DFT results

Ti$_2$Si$_2$CrC$_5$ in P3m1 was studied in PBEsol+DMFT, where its calculated band gap equals 0.00 eV.
In$_2$Ga$_5$PSb$_6$ in R3m (at 0.5 GPa) was studied in DFT (r2SCAN), where its calculated band gap equals 0.00 eV.
TiNb15 in Pm-3m (+2.4% biaxial strain in the (110) plane) was studied in WC, where its calculated band gap equals 0.00 eV.
Within DFT (PBEsol), MnFeRhGe in F$\bar{4}$3m is found to have a calculated band gap of 0.00 eV.
Within DFT (r2SCAN), YWAs$_3$ in P2$_1$/m is found to have a calculated band gap of 0.00 eV.
Ni$_2$CuIn$_2$ in P3m1 (on the lattice of Ni2AgIn2) was studied in DFT (PBEsol), where its calculated band gap equals 0.00 eV.
NaLaO2 in I41/amd was studied in GW (G0W0 from HSE06), where its calculated band gap equals 5.27 eV.
Within PBEsol+SOC, Mn$_2$FeAl$_3$ in P4/mmm is found to have a calculated band gap of 0.00 eV.
Ba2SrP2O8 in R-3m was studied in evGW0@PBEsol, where its calculated band gap equals 8.17 eV.
Within PBE0, ordered Mg$_{0.2}$Cd$_{0.8}$S$_{0.8}$Se$_{0.2}$ in Imm2 is found to have a calculated band gap of 2.92 eV.
PbScAuSe$_3$ in P2$_1$/m was studied in MS1, where its calculated band gap equals 0.23 eV.
Ag$_2$CuGa$_2$ in I4mm was studied in DFT (PBEsol), where its calculated band gap equals 0.00 eV.
Within DFT (LDA), Pt4Al in I4/m is found to have a calculated band gap of 0.00 eV.
In2Ga3AlAs6 in C222 was studied in TM, where its calculated band gap equals 0.66 eV.
Within DFT (r2SCAN), Cu2MgI4 in Cmmm is found to have a calculated band gap of 0.00 eV.
Within HSE12s, RuAgPtNiAl$_4$ in Pmmm is found to have a calculated band gap of 0.00 eV.
AgSc2AsSe2 in I-4m2 was studied in hybrid DFT (HSE06), where its calculated band gap equals 1.93 eV.
Within hybrid DFT (HSE06), Fe4ZnGa3 in R-3m (-2.4% uniaxial strain along [1-100]) is found to have a calculated band gap of 0.00 eV.
In the lab, BaBi2O6 (P-31m) shows a band gap of 1.93 eV (PbSb2O6 type). BaBi$_2$O$_6$ in P$\bar{3}$1m was studied in LDA (VWN), where its calculated band gap equals 1.42 eV.
When TiTe2 (P-3m1) is measured, the band gap is 0 eV (metallic, no gap). Within rev-vdW-DF2, 1T-TiTe2 in P-3m1 is found to have a calculated band gap of 0.00 eV.
Within EV93, Pb$_6$HgSTe$_6$ in R3m is found to have a calculated band gap of 0.43 eV.
Cu$_2$CaSiS$_3$Se in Cm was studied in GW (G0W0 from r²SCAN), where its calculated band gap equals 2.38 eV.
Within HISS, FePd2PtNi4 in Pmmm (on the lattice of FeCo2PtNi4) is found to have a calculated band gap of 0.00 eV.
Cd$_2$Fe$_3$Ge in R$\bar{3}$m was studied in MS0, where its calculated band gap equals 0.00 eV.